First-principles data

Q: What does r2SCAN+rVV10 give for orthorhombic Sc₂SiSe in Cmcm (remark: without scattering by electrons; metallic, and in good metals electrons carry most of the heat; the lattice part leaves out scattering by electrons, so may be too high)?
A: The lattice thermal conductivity κa at 300 K from r2SCAN BTE calculations is 19.85 W m-1 K-1, the lattice thermal cond. κ_latt ∥ b (T = 300 K, r2SCAN, Boltzmann eq.) is 6.51 W m-1 K-1, the lattice thermal conductivity κL in the c direction at 300 K from the phonon BTE with the r2SCAN functional is 20.87 W m-1 K-1, the isotopically pure average lattice thermal conductivity at 300 K (r2SCAN, BTE) is 16.51 W m-1 K-1 and the highest principal lattice thermal conductivity (LTC) at 300 K from an r2SCAN phonon BTE calculation is 20.87 W m-1 K-1.

Q: What does r²SCAN give for ZnSb4O9 in P2/c?
A: The lattice thermal conductivity κa at 300 K from r2SCAN BTE calculations is 2.95 W m-1 K-1, the lattice thermal cond. κ_latt ∥ b (T = 300 K, r2SCAN, Boltzmann eq.) is 3.28 W m-1 K-1, the lattice thermal conductivity κL in the c direction at 300 K from the phonon BTE with the r2SCAN functional is 4.33 W m-1 K-1, the mean free path above which phonons carry half of the heat at 300 K (Boltzmann transport, r²SCAN) is 48.2 nm, the isotopically pure average lattice thermal conductivity at 300 K (r2SCAN, BTE) is 3.49 W m-1 K-1 and the relative weight of four-phonon processes in the scattering of heat-conducting phonons at 300 K (r2SCAN Boltzmann transport) is 8.2 %.

Q: What does r2SCAN+rVV10 give for InAsS4 in I-4?
A: The lattice thermal conductivity κa at 300 K from r2SCAN BTE calculations is 2.19 W m-1 K-1, the lattice thermal cond. κ_latt ∥ b (T = 300 K, r2SCAN, Boltzmann eq.) is 2.19 W m-1 K-1, the lattice thermal conductivity κL in the c direction at 300 K from the phonon BTE with the r2SCAN functional is 3.37 W m-1 K-1, the mean free path above which phonons carry half of the heat at 300 K (Boltzmann transport, r²SCAN) is 33.0 nm, the isotopically pure average lattice thermal conductivity at 300 K (r2SCAN, BTE) is 2.60 W m-1 K-1 and the relative weight of four-phonon processes in the scattering of heat-conducting phonons at 300 K (r2SCAN Boltzmann transport) is 12.4 %.

Q: What does r2SCAN+rVV10 give for PtGeSe in Pca21?
A: The lattice thermal conductivity κa at 300 K from r2SCAN BTE calculations is 17.54 W m-1 K-1, the lattice thermal cond. κ_latt ∥ b (T = 300 K, r2SCAN, Boltzmann eq.) is 14.14 W m-1 K-1, the lattice thermal conductivity κL in the c direction at 300 K from the phonon BTE with the r2SCAN functional is 19.24 W m-1 K-1, the mean free path above which phonons carry half of the heat at 300 K (Boltzmann transport, r²SCAN) is 135.3 nm, the isotopically pure average lattice thermal conductivity at 300 K (r2SCAN, BTE) is 17.52 W m-1 K-1 and the relative weight of four-phonon processes in the scattering of heat-conducting phonons at 300 K (r2SCAN Boltzmann transport) is 2.0 %.

Task: estimate the r²SCAN result for monoclinic PdMgLa₂O₆ in P2₁/c.
Answer: lattice thermal conductivity κa at 300 K from r2SCAN BTE calculations 5.04 W m-1 K-1, lattice thermal cond. κ_latt ∥ b (T = 300 K, r2SCAN, Boltzmann eq.) 4.14 W m-1 K-1, lattice thermal conductivity κL in the c direction at 300 K from the phonon BTE with the r2SCAN functional 5.02 W m-1 K-1, mean free path above which phonons carry half of the heat at 300 K (Boltzmann transport, r²SCAN) 58.0 nm, isotopically pure average lattice thermal conductivity at 300 K (r2SCAN, BTE) 4.68 W m-1 K-1 and relative weight of four-phonon processes in the scattering of heat-conducting phonons at 300 K (r2SCAN Boltzmann transport) 5.4 %

Q: What does r2SCAN+rVV10 give for MgCdPo2 in R3m?
A: The lattice thermal conductivity κa at 300 K from r2SCAN BTE calculations is 2.70 W m-1 K-1, the lattice thermal cond. κ_latt ∥ b (T = 300 K, r2SCAN, Boltzmann eq.) is 2.70 W m-1 K-1, the lattice thermal conductivity κL in the c direction at 300 K from the phonon BTE with the r2SCAN functional is 2.67 W m-1 K-1, the mean free path above which phonons carry half of the heat at 300 K (Boltzmann transport, r²SCAN) is 88.2 nm, the isotopically pure average lattice thermal conductivity at 300 K (r2SCAN, BTE) is 2.70 W m-1 K-1 and the relative weight of four-phonon processes in the scattering of heat-conducting phonons at 300 K (r2SCAN Boltzmann transport) is 41.0 %.

Task: estimate the r²SCAN result for rhombohedral GaCdAsS in R3m.
Answer: lattice thermal conductivity κa at 300 K from r2SCAN BTE calculations 14.70 W m-1 K-1, lattice thermal cond. κ_latt ∥ b (T = 300 K, r2SCAN, Boltzmann eq.) 14.70 W m-1 K-1, lattice thermal conductivity κL in the c direction at 300 K from the phonon BTE with the r2SCAN functional 12.13 W m-1 K-1, mean free path above which phonons carry half of the heat at 300 K (Boltzmann transport, r²SCAN) 107.9 nm, isotopically pure average lattice thermal conductivity at 300 K (r2SCAN, BTE) 14.31 W m-1 K-1 and relative weight of four-phonon processes in the scattering of heat-conducting phonons at 300 K (r2SCAN Boltzmann transport) 15.2 %

Task: estimate the r²SCAN result for ZnAl2O4 spinel in Fd-3m.
Answer: lattice thermal conductivity κa at 300 K from r2SCAN BTE calculations 29.18 W m-1 K-1, lattice thermal cond. κ_latt ∥ b (T = 300 K, r2SCAN, Boltzmann eq.) 29.18 W m-1 K-1, lattice thermal conductivity κL in the c direction at 300 K from the phonon BTE with the r2SCAN functional 29.18 W m-1 K-1, mean free path above which phonons carry half of the heat at 300 K (Boltzmann transport, r²SCAN) 109.0 nm, isotopically pure average lattice thermal conductivity at 300 K (r2SCAN, BTE) 30.08 W m-1 K-1 and relative weight of four-phonon processes in the scattering of heat-conducting phonons at 300 K (r2SCAN Boltzmann transport) 2.7 %
In the lab, it shows a thermal conductivity of 27.3 W/(m K) (ceramic, 97.0% dense, xenon flash).

Task: estimate the r2SCAN+rVV10 result for Hg2BeTe3 in Cmc21.
Answer: lattice thermal conductivity κa at 300 K from r2SCAN BTE calculations 0.64 W m-1 K-1, lattice thermal cond. κ_latt ∥ b (T = 300 K, r2SCAN, Boltzmann eq.) 0.73 W m-1 K-1, lattice thermal conductivity κL in the c direction at 300 K from the phonon BTE with the r2SCAN functional 0.78 W m-1 K-1, mean free path above which phonons carry half of the heat at 300 K (Boltzmann transport, r²SCAN) 58.1 nm, isotopically pure average lattice thermal conductivity at 300 K (r2SCAN, BTE) 0.72 W m-1 K-1 and relative weight of four-phonon processes in the scattering of heat-conducting phonons at 300 K (r2SCAN Boltzmann transport) 31.5 %

Q: What does r²SCAN give for La3InO6 in Cmc21?
A: The lattice thermal conductivity κa at 300 K from r2SCAN BTE calculations is 3.00 W m-1 K-1, the lattice thermal cond. κ_latt ∥ b (T = 300 K, r2SCAN, Boltzmann eq.) is 2.64 W m-1 K-1, the lattice thermal conductivity κL in the c direction at 300 K from the phonon BTE with the r2SCAN functional is 3.87 W m-1 K-1, the mean free path above which phonons carry half of the heat at 300 K (Boltzmann transport, r²SCAN) is 43.6 nm, the isotopically pure average lattice thermal conductivity at 300 K (r2SCAN, BTE) is 3.17 W m-1 K-1 and the relative weight of four-phonon processes in the scattering of heat-conducting phonons at 300 K (r2SCAN Boltzmann transport) is 7.0 %.

Q: What does r²SCAN give for Ge3N4 in P31c?
A: The lattice thermal conductivity κa at 300 K from r2SCAN BTE calculations is 38.68 W m-1 K-1, the lattice thermal cond. κ_latt ∥ b (T = 300 K, r2SCAN, Boltzmann eq.) is 38.68 W m-1 K-1, the lattice thermal conductivity κL in the c direction at 300 K from the phonon BTE with the r2SCAN functional is 59.13 W m-1 K-1, the mean free path above which phonons carry half of the heat at 300 K (Boltzmann transport, r²SCAN) is 349.9 nm, the isotopically pure average lattice thermal conductivity at 300 K (r2SCAN, BTE) is 49.41 W m-1 K-1 and the relative weight of four-phonon processes in the scattering of heat-conducting phonons at 300 K (r2SCAN Boltzmann transport) is 3.0 %.

Task: estimate the r²SCAN result for rhombohedral ZnYPO in R-3m.
Answer: lattice thermal conductivity κa at 300 K from r2SCAN BTE calculations 9.80 W m-1 K-1, lattice thermal cond. κ_latt ∥ b (T = 300 K, r2SCAN, Boltzmann eq.) 9.80 W m-1 K-1, lattice thermal conductivity κL in the c direction at 300 K from the phonon BTE with the r2SCAN functional 6.06 W m-1 K-1, mean free path above which phonons carry half of the heat at 300 K (Boltzmann transport, r²SCAN) 68.5 nm, isotopically pure average lattice thermal conductivity at 300 K (r2SCAN, BTE) 8.72 W m-1 K-1 and relative weight of four-phonon processes in the scattering of heat-conducting phonons at 300 K (r2SCAN Boltzmann transport) 7.4 %

Q: What does r²SCAN give for tetragonal AlCu₂BSe₄ in I-4?
A: The lattice thermal conductivity κa at 300 K from r2SCAN BTE calculations is 4.85 W m-1 K-1, the lattice thermal cond. κ_latt ∥ b (T = 300 K, r2SCAN, Boltzmann eq.) is 4.85 W m-1 K-1, the lattice thermal conductivity κL in the c direction at 300 K from the phonon BTE with the r2SCAN functional is 5.37 W m-1 K-1, the mean free path above which phonons carry half of the heat at 300 K (Boltzmann transport, r²SCAN) is 113.4 nm, the isotopically pure average lattice thermal conductivity at 300 K (r2SCAN, BTE) is 5.11 W m-1 K-1 and the relative weight of four-phonon processes in the scattering of heat-conducting phonons at 300 K (r2SCAN Boltzmann transport) is 9.0 %.

Task: estimate the r²SCAN result for TlSbO4 in P21/c.
Answer: lattice thermal conductivity κa at 300 K from r2SCAN BTE calculations 6.22 W m-1 K-1, lattice thermal cond. κ_latt ∥ b (T = 300 K, r2SCAN, Boltzmann eq.) 6.74 W m-1 K-1, lattice thermal conductivity κL in the c direction at 300 K from the phonon BTE with the r2SCAN functional 7.80 W m-1 K-1, mean free path above which phonons carry half of the heat at 300 K (Boltzmann transport, r²SCAN) 18.0 nm, isotopically pure average lattice thermal conductivity at 300 K (r2SCAN, BTE) 7.15 W m-1 K-1 and relative weight of four-phonon processes in the scattering of heat-conducting phonons at 300 K (r2SCAN Boltzmann transport) 9.0 %

Q: What does r2SCAN+rVV10 give for cubic ZrOS?
A: The lattice thermal conductivity κa at 300 K from r2SCAN BTE calculations is 9.58 W m-1 K-1, the lattice thermal cond. κ_latt ∥ b (T = 300 K, r2SCAN, Boltzmann eq.) is 9.58 W m-1 K-1, the lattice thermal conductivity κL in the c direction at 300 K from the phonon BTE with the r2SCAN functional is 9.58 W m-1 K-1, the mean free path above which phonons carry half of the heat at 300 K (Boltzmann transport, r²SCAN) is 37.2 nm, the isotopically pure average lattice thermal conductivity at 300 K (r2SCAN, BTE) is 9.85 W m-1 K-1 and the relative weight of four-phonon processes in the scattering of heat-conducting phonons at 300 K (r2SCAN Boltzmann transport) is 2.5 %.

Q: What does r²SCAN give for BeGaAlTe4 in I-4?
A: The lattice thermal conductivity κa at 300 K from r2SCAN BTE calculations is 8.28 W m-1 K-1, the lattice thermal cond. κ_latt ∥ b (T = 300 K, r2SCAN, Boltzmann eq.) is 8.28 W m-1 K-1, the lattice thermal conductivity κL in the c direction at 300 K from the phonon BTE with the r2SCAN functional is 8.75 W m-1 K-1, the mean free path above which phonons carry half of the heat at 300 K (Boltzmann transport, r²SCAN) is 92.6 nm, the isotopically pure average lattice thermal conductivity at 300 K (r2SCAN, BTE) is 8.96 W m-1 K-1 and the relative weight of four-phonon processes in the scattering of heat-conducting phonons at 300 K (r2SCAN Boltzmann transport) is 7.6 %.

Task: estimate the r2SCAN+rVV10 result for cubic ordered ZnSe₀.₂₅S₀.₇₅ in P-43m.
Answer: lattice thermal conductivity κa at 300 K from r2SCAN BTE calculations 21.72 W m-1 K-1, lattice thermal cond. κ_latt ∥ b (T = 300 K, r2SCAN, Boltzmann eq.) 21.72 W m-1 K-1, lattice thermal conductivity κL in the c direction at 300 K from the phonon BTE with the r2SCAN functional 21.72 W m-1 K-1, mean free path above which phonons carry half of the heat at 300 K (Boltzmann transport, r²SCAN) 300.8 nm, isotopically pure average lattice thermal conductivity at 300 K (r2SCAN, BTE) 23.09 W m-1 K-1 and relative weight of four-phonon processes in the scattering of heat-conducting phonons at 300 K (r2SCAN Boltzmann transport) 15.3 %

Task: estimate the r²SCAN result for monoclinic NiTeO₄ in P2₁/c (remark: without scattering by spins).
Answer: lattice thermal conductivity κa at 300 K from r2SCAN BTE calculations 15.62 W m-1 K-1, lattice thermal cond. κ_latt ∥ b (T = 300 K, r2SCAN, Boltzmann eq.) 16.25 W m-1 K-1, lattice thermal conductivity κL in the c direction at 300 K from the phonon BTE with the r2SCAN functional 23.47 W m-1 K-1, isotopically pure average lattice thermal conductivity at 300 K (r2SCAN, BTE) 19.53 W m-1 K-1 and highest principal lattice thermal conductivity (LTC) at 300 K from an r2SCAN phonon BTE calculation 25.25 W m-1 K-1

Task: estimate the r2SCAN+rVV10 result for tetragonal CdSb₂ in I4₁22.
Answer: lattice thermal conductivity κa at 300 K from r2SCAN BTE calculations 1.34 W m-1 K-1, lattice thermal cond. κ_latt ∥ b (T = 300 K, r2SCAN, Boltzmann eq.) 1.34 W m-1 K-1, lattice thermal conductivity κL in the c direction at 300 K from the phonon BTE with the r2SCAN functional 2.53 W m-1 K-1, mean free path above which phonons carry half of the heat at 300 K (Boltzmann transport, r²SCAN) 41.3 nm, isotopically pure average lattice thermal conductivity at 300 K (r2SCAN, BTE) 1.74 W m-1 K-1 and relative weight of four-phonon processes in the scattering of heat-conducting phonons at 300 K (r2SCAN Boltzmann transport) 14.6 %

Q: What does r²SCAN give for tetragonal Li₂TeO₄ in P4₁22?
A: The lattice thermal conductivity κa at 300 K from r2SCAN BTE calculations is 4.17 W m-1 K-1, the lattice thermal cond. κ_latt ∥ b (T = 300 K, r2SCAN, Boltzmann eq.) is 4.17 W m-1 K-1, the lattice thermal conductivity κL in the c direction at 300 K from the phonon BTE with the r2SCAN functional is 3.98 W m-1 K-1, the mean free path above which phonons carry half of the heat at 300 K (Boltzmann transport, r²SCAN) is 44.6 nm, the isotopically pure average lattice thermal conductivity at 300 K (r2SCAN, BTE) is 4.15 W m-1 K-1 and the relative weight of four-phonon processes in the scattering of heat-conducting phonons at 300 K (r2SCAN Boltzmann transport) is 6.3 %.

Q: What does r²SCAN give for K2Ca4Si8O21 in P-1?
A: The lattice thermal conductivity κa at 300 K from r2SCAN BTE calculations is 1.51 W m-1 K-1, the lattice thermal cond. κ_latt ∥ b (T = 300 K, r2SCAN, Boltzmann eq.) is 1.83 W m-1 K-1, the lattice thermal conductivity κL in the c direction at 300 K from the phonon BTE with the r2SCAN functional is 1.52 W m-1 K-1, the mean free path above which phonons carry half of the heat at 300 K (Boltzmann transport, r²SCAN) is 2.2 nm, the isotopically pure average lattice thermal conductivity at 300 K (r2SCAN, BTE) is 1.62 W m-1 K-1 and the relative weight of four-phonon processes in the scattering of heat-conducting phonons at 300 K (r2SCAN Boltzmann transport) is 22.0 %.

Q: What does r²SCAN give for orthorhombic TaNaO₃ in Pnma?
A: The lattice thermal conductivity κa at 300 K from r2SCAN BTE calculations is 4.62 W m-1 K-1, the lattice thermal cond. κ_latt ∥ b (T = 300 K, r2SCAN, Boltzmann eq.) is 4.28 W m-1 K-1, the lattice thermal conductivity κL in the c direction at 300 K from the phonon BTE with the r2SCAN functional is 4.66 W m-1 K-1, the mean free path above which phonons carry half of the heat at 300 K (Boltzmann transport, r²SCAN) is 7.4 nm, the isotopically pure average lattice thermal conductivity at 300 K (r2SCAN, BTE) is 4.53 W m-1 K-1 and the relative weight of four-phonon processes in the scattering of heat-conducting phonons at 300 K (r2SCAN Boltzmann transport) is 14.2 %.

Task: estimate the r2SCAN+rVV10 result for tetragonal Ga₂CdGeAs₄ in I-42m.
Answer: lattice thermal conductivity κa at 300 K from r2SCAN BTE calculations 12.63 W m-1 K-1, lattice thermal cond. κ_latt ∥ b (T = 300 K, r2SCAN, Boltzmann eq.) 12.63 W m-1 K-1, lattice thermal conductivity κL in the c direction at 300 K from the phonon BTE with the r2SCAN functional 11.73 W m-1 K-1, mean free path above which phonons carry half of the heat at 300 K (Boltzmann transport, r²SCAN) 183.7 nm, isotopically pure average lattice thermal conductivity at 300 K (r2SCAN, BTE) 12.54 W m-1 K-1 and relative weight of four-phonon processes in the scattering of heat-conducting phonons at 300 K (r2SCAN Boltzmann transport) 10.6 %

Q: What does r²SCAN give for rhombohedral Al₂Se₃O₁₂ in R-3?
A: The lattice thermal conductivity κa at 300 K from r2SCAN BTE calculations is 2.53 W m-1 K-1, the lattice thermal cond. κ_latt ∥ b (T = 300 K, r2SCAN, Boltzmann eq.) is 2.53 W m-1 K-1, the lattice thermal conductivity κL in the c direction at 300 K from the phonon BTE with the r2SCAN functional is 2.06 W m-1 K-1, the mean free path above which phonons carry half of the heat at 300 K (Boltzmann transport, r²SCAN) is 24.8 nm, the isotopically pure average lattice thermal conductivity at 300 K (r2SCAN, BTE) is 2.38 W m-1 K-1 and the relative weight of four-phonon processes in the scattering of heat-conducting phonons at 300 K (r2SCAN Boltzmann transport) is 20.0 %.

Q: What does r2SCAN+rVV10 give for 2H-SnS₂ in P-3m1?
A: The lattice thermal conductivity κa at 300 K from r2SCAN BTE calculations is 16.19 W m-1 K-1, the lattice thermal cond. κ_latt ∥ b (T = 300 K, r2SCAN, Boltzmann eq.) is 16.19 W m-1 K-1, the lattice thermal conductivity κL in the c direction at 300 K from the phonon BTE with the r2SCAN functional is 2.32 W m-1 K-1, the mean free path above which phonons carry half of the heat at 300 K (Boltzmann transport, r²SCAN) is 65.2 nm, the isotopically pure average lattice thermal conductivity at 300 K (r2SCAN, BTE) is 11.78 W m-1 K-1 and the relative weight of four-phonon processes in the scattering of heat-conducting phonons at 300 K (r2SCAN Boltzmann transport) is 4.0 %.
Experiment gives SnS2 (P-3m1) a thermal conductivity of 3.45 W/(m K) (nanostructure, 16 nm, in the basal plane, 295 K, microfabricated thermoelectric measurement platform).

Task: estimate the r²SCAN result for tetragonal InZn₂AgTe₄ in I-42m.
Answer: lattice thermal conductivity κa at 300 K from r2SCAN BTE calculations 3.87 W m-1 K-1, lattice thermal cond. κ_latt ∥ b (T = 300 K, r2SCAN, Boltzmann eq.) 3.87 W m-1 K-1, lattice thermal conductivity κL in the c direction at 300 K from the phonon BTE with the r2SCAN functional 3.63 W m-1 K-1, mean free path above which phonons carry half of the heat at 300 K (Boltzmann transport, r²SCAN) 108.9 nm, isotopically pure average lattice thermal conductivity at 300 K (r2SCAN, BTE) 3.82 W m-1 K-1 and relative weight of four-phonon processes in the scattering of heat-conducting phonons at 300 K (r2SCAN Boltzmann transport) 21.0 %

Q: What does r²SCAN give for rutile GeO₂ in P4₂/mnm?
A: The lattice thermal conductivity κa at 300 K from r2SCAN BTE calculations is 39.02 W m-1 K-1, the lattice thermal cond. κ_latt ∥ b (T = 300 K, r2SCAN, Boltzmann eq.) is 39.02 W m-1 K-1, the lattice thermal conductivity κL in the c direction at 300 K from the phonon BTE with the r2SCAN functional is 62.30 W m-1 K-1, the mean free path above which phonons carry half of the heat at 300 K (Boltzmann transport, r²SCAN) is 62.0 nm, the isotopically pure average lattice thermal conductivity at 300 K (r2SCAN, BTE) is 49.36 W m-1 K-1 and the relative weight of four-phonon processes in the scattering of heat-conducting phonons at 300 K (r2SCAN Boltzmann transport) is 2.0 %.
As measured, GeO2 (P42/mnm) has a thermal conductivity of 52.9 W/(m K) (film, 1100 nm, along c, 300 K, time-domain thermoreflectance).

Task: estimate the r²SCAN result for AgPtF6 in P-1 (remark: without scattering by spins).
Answer: lattice thermal conductivity κa at 300 K from r2SCAN BTE calculations 1.62 W m-1 K-1, lattice thermal cond. κ_latt ∥ b (T = 300 K, r2SCAN, Boltzmann eq.) 1.76 W m-1 K-1, lattice thermal conductivity κL in the c direction at 300 K from the phonon BTE with the r2SCAN functional 1.94 W m-1 K-1, isotopically pure average lattice thermal conductivity at 300 K (r2SCAN, BTE) 1.72 W m-1 K-1 and highest principal lattice thermal conductivity (LTC) at 300 K from an r2SCAN phonon BTE calculation 1.95 W m-1 K-1

Task: estimate the r²SCAN result for orthorhombic perovskite GaHoO₃.
Answer: lattice thermal conductivity κa at 300 K from r2SCAN BTE calculations 6.68 W m-1 K-1, lattice thermal cond. κ_latt ∥ b (T = 300 K, r2SCAN, Boltzmann eq.) 7.04 W m-1 K-1, lattice thermal conductivity κL in the c direction at 300 K from the phonon BTE with the r2SCAN functional 7.22 W m-1 K-1, mean free path above which phonons carry half of the heat at 300 K (Boltzmann transport, r²SCAN) 52.9 nm, isotopically pure average lattice thermal conductivity at 300 K (r2SCAN, BTE) 7.01 W m-1 K-1 and relative weight of four-phonon processes in the scattering of heat-conducting phonons at 300 K (r2SCAN Boltzmann transport) 7.0 %

Q: What does r2SCAN+rVV10 give for AgGa3As2Se2 in P-4m2?
A: The lattice thermal conductivity κa at 300 K from r2SCAN BTE calculations is 3.01 W m-1 K-1, the lattice thermal cond. κ_latt ∥ b (T = 300 K, r2SCAN, Boltzmann eq.) is 3.01 W m-1 K-1, the lattice thermal conductivity κL in the c direction at 300 K from the phonon BTE with the r2SCAN functional is 0.85 W m-1 K-1, the mean free path above which phonons carry half of the heat at 300 K (Boltzmann transport, r²SCAN) is 11.9 nm, the isotopically pure average lattice thermal conductivity at 300 K (r2SCAN, BTE) is 2.31 W m-1 K-1 and the relative weight of four-phonon processes in the scattering of heat-conducting phonons at 300 K (r2SCAN Boltzmann transport) is 22.0 %.

Task: estimate the r²SCAN result for 9R perovskite BaSiO₃.
Answer: lattice thermal conductivity κa at 300 K from r2SCAN BTE calculations 3.33 W m-1 K-1, lattice thermal cond. κ_latt ∥ b (T = 300 K, r2SCAN, Boltzmann eq.) 3.33 W m-1 K-1, lattice thermal conductivity κL in the c direction at 300 K from the phonon BTE with the r2SCAN functional 5.80 W m-1 K-1, mean free path above which phonons carry half of the heat at 300 K (Boltzmann transport, r²SCAN) 24.5 nm, isotopically pure average lattice thermal conductivity at 300 K (r2SCAN, BTE) 4.17 W m-1 K-1 and relative weight of four-phonon processes in the scattering of heat-conducting phonons at 300 K (r2SCAN Boltzmann transport) 6.7 %

Task: estimate the r²SCAN result for trigonal ordered Ga₀.₅Al₀.₅N in P3m1.
Answer: lattice thermal conductivity κa at 300 K from r2SCAN BTE calculations 212.93 W m-1 K-1, lattice thermal cond. κ_latt ∥ b (T = 300 K, r2SCAN, Boltzmann eq.) 212.93 W m-1 K-1, lattice thermal conductivity κL in the c direction at 300 K from the phonon BTE with the r2SCAN functional 132.81 W m-1 K-1, mean free path above which phonons carry half of the heat at 300 K (Boltzmann transport, r²SCAN) 527.8 nm, isotopically pure average lattice thermal conductivity at 300 K (r2SCAN, BTE) 199.67 W m-1 K-1 and relative weight of four-phonon processes in the scattering of heat-conducting phonons at 300 K (r2SCAN Boltzmann transport) 3.0 %